Simulation summary

ZnS (P63/mmc)
functional: DFT-PBE
cell volume per atom: 17 Å^3/atom
measured: ZnS (8-layer polytype, P63mc): volume = 19.71 Å³/atom (diffraction)

fcc palladium
functional: DFT-PBE
cell volume per atom: 15 Å^3/atom
measured: volume = 14.71 Å³/atom (diffraction)

Ta2Nb4C3N3 (P3m1)
functional: DFT-PBE
cell volume per atom: 11 Å^3/atom

TaWN2 (P3m1)
functional: DFT (LDA)
cell volume per atom: 12 Å^3/atom

magnesium manganese platinum boride Mg2MnPt5B2 (P4/mbm)
functional: DFT-PBE
cell volume per atom: 14 Å^3/atom

NaAsTe2 (P4/mbm), under 4.5 GPa pressure
functional: PET-OMat-S (machine-learned potential)
cell volume per atom: 24 Å^3/atom

Al2In4B2Sb3As5 (C2)
functional: DFT (r2SCAN)
cell volume per atom: 25 Å^3/atom

stannite-type CZTSe, under biaxial strain of +1.5% in the (001) plane
functional: MACE-MPA-0 (machine-learned potential)
cell volume per atom: 24 Å^3/atom
measured: unstrained Cu2ZnSnSe4 (I-42m): volume = 22.93 Å³/atom (diffraction)

hafnium tantalum nitride HfTaN2 (P-3m1)
functional: MACE-MPA-0 (machine-learned potential)
cell volume per atom: 11 Å^3/atom

sulphur (S) (P3221)
functional: DFT (r2SCAN)
remark: doubtful: it relaxed to a cell whose proportions differ from the given one's by over 8%
cell volume per atom: 27 Å^3/atom
measured: S (Fddd): volume = 25.76 Å³/atom (298 K, diffraction)

ordered WS1.25Te0.75 (Pm)
functional: PBE+D3(BJ)
cell volume per atom: 20 Å^3/atom

ZrSiSe4 (Cmmm)
functional: DFT-PBE
cell volume per atom: 24 Å^3/atom